GdFe3(BO3)4 (R32) by r2SCAN → formation energy -2.40 eV atom⁻¹
SrO2 (strontium dioxide) (I4/mmm, tetragonal) by PET-OMat (a learned potential that was trained on PBE), at its own relaxed structure and not DFT's → average volume per atom 14.5 Å3/atom [measured: volume = 13.76 Å³/atom (diffraction)]
(NH4)6Sb4(SO4)3F12 (P3, trigonal) by r2SCAN+rVV10 → E_coh 3.81 eV atom⁻¹
alpha-manganomanganic oxide by HSEsol (remark: the highest of several in any direction) → ωLO(Γ) 734 cm⁻¹
Ruddlesden-Popper Sr2TiO4 (I4/mmm) by optB86b-vdW → average volume per atom 13.6 Å3/atom [measured: volume = 13.58 Å³/atom (diffraction)]
zinc blende indium monophosphide (F-43m, cubic) by rVV10 → single-crystal elastic constant C33 84.4 GPa, single-crystal elastic constant C44 39.4 GPa, single-crystal elastic constant C66 39.4 GPa [measured: C44 = 46 GPa (cubic ZnS structure)]
cubic perovskite caesium lead chloride by PBEsol → average volume per atom 35.5 Å3/atom [measured: volume = 35.22 Å³/atom (diffraction)]
zinc-blende GaSb (F-43m) by revPBE → incompressibility 41 GPa [measured: bulk modulus = 56 GPa (polycrystal, 298 K)]
B33 ZrNi by BEEF-vdW, with its ensemble's spread → formation energy -0.47 eV atom⁻¹ [measured: formation enthalpy = -101 kJ/mol (give or take 0.016, by direct synthesis calorimetry)]
HfRh3 (Pm-3m) by r2SCAN+rVV10 → unit-cell parameter a 3.902 Å [measured: a = 3.911 Å (diffraction)]
Tl3PS4 (thallium tetrathiophosphate) (Pnma, orthorhombic) by r2SCAN-L → average volume per atom 28.0 Å3/atom [measured: volume = 26.53 Å³/atom (diffraction)]
β-NiGa by r2SCAN → formation energy -0.36 eV atom⁻¹ [measured: formation enthalpy = -89.81 kJ/mol (powder, 298 K, direct synthesis calorimetry)]
ErAG (erbium aluminium garnet) by SCAN → average volume per atom 10.5 Å3/atom [measured: volume = 10.72 Å³/atom (102 K, diffraction)]
NaCl-type thulium monoarsenide by vdW-DF3-opt2 → formation energy -1.56 eV atom⁻¹ [measured: formation enthalpy = -72.8 kcal/mol, or -1.58 eV/atom (NaCl structure)]
L12 CrPt3 (Pm-3m) by BEEF-vdW → unit-cell parameter a 3.954 Å [measured: a = 3.874 Å (quoted Cr-Cr distance along the cube edge)]
scheelite lutetium lithium fluoride by revPBE+D3 → average volume per atom 11.9 Å3/atom
Heusler Ni2ZrAl by optB88-vdW → magnetization M 0.00 μB per atom
Mg48Si34O85(OH)62 (Pm) by PBE0 → calculated minimum direct energy gap 7.05 eV
TbN (terbium(III) nitride) (Fm-3m, cubic) by PBEsol → single-crystal elastic constant C33 364 GPa, single-crystal elastic constant C44 120 GPa, single-crystal elastic constant C66 120 GPa
KAg2SbS4 (I-42m, tetragonal), geometry from r2SCAN plus rVV10 nonlocal correlation by PBE0 → calculated Eg 1.93 eV
smithsonite (zinc(II) carbonate) (R-3c, rhombohedral) by rVV10 → isotropic modulus of rigidity 51.6 GPa, isotropic modulus of elasticity E 136 GPa, Poisson's ratio of a randomly oriented polycrystal 0.317, single-crystal elastic constant C11 241 GPa, single-crystal elastic constant C12 110 GPa, single-crystal elastic constant C13 77.4 GPa
rock salt silver monobromide by r2SCAN+D4 → longitudinal velocity of sound 3.08 km s⁻¹, transverse speed of sound 1.27 km s⁻¹, TD 146 K [measured: longitudinal speed of sound = 2.9 km/s, Debye temperature = 150 K]
dolomite calcium magnesium dicarbonate (R-3, rhombohedral) by RPBE → formation energy -2.02 eV atom⁻¹ [measured: formation enthalpy = -2.411 eV/atom (dolomite, 298 K)]
KBO2 (R-3c) by revTPSS → unit-cell parameter a 12.802 Å, lattice parameter c 7.457 Å [measured: a = 12.77, c = 7.35 Å]
theta-triiron carbide by rVV10 → unit-cell parameter a 5.036 Å, b-axis length 6.773 Å, lattice parameter c 4.495 Å [measured: a = 5.084, b = 6.75, c = 4.515 Å (220 K, diffraction, on the paper's own axes)]
C15 ScAl2 (Fd-3m, cubic) by HSE06+D3 → unit-cell parameter a 7.443 Å [measured: a = 7.579 Å (MgCu2 type)]
monoclinic potassium chlorate(V) by r2SCAN+D3 → unit-cell parameter a 4.617 Å, b-axis length 5.531 Å, lattice parameter c 6.773 Å, angle β between lattice vectors a and c 107.33 degrees [measured: a = 4.657, b = 5.591, c = 7.099 Å (single crystal, single-crystal X-ray diffraction, on the paper's own axes)]
TlAsSe2 (P2_1/c, monoclinic) by LAK (remark: it relaxed far from the starting structure) → calculated minimum direct energy gap 1.53 eV
half-Heusler ZrNiSn (F-43m) by HSEsol → unit-cell parameter a 6.044 Å [measured: a = 6.109 Å (neutron powder diffraction)]
NaFeO2 (sodium ferrite) (Pna2_1, orthorhombic) by PBE → formation energy -1.52 eV atom⁻¹ [measured: formation enthalpy = -1.809 eV/atom (orthorhombic, 298 K)]
KF (Fm-3m) by MS2 → formation energy -2.69 eV atom⁻¹ [measured: formation enthalpy = -567 kJ/mol (298.15 K, National Bureau of Standards evaluated thermochemical data)]
stibnite diantimony trisulfide (Pnma, orthorhombic) by r2SCAN+rVV10 → εs 67.8 [measured: static permittivity = 15 (in the basal plane)]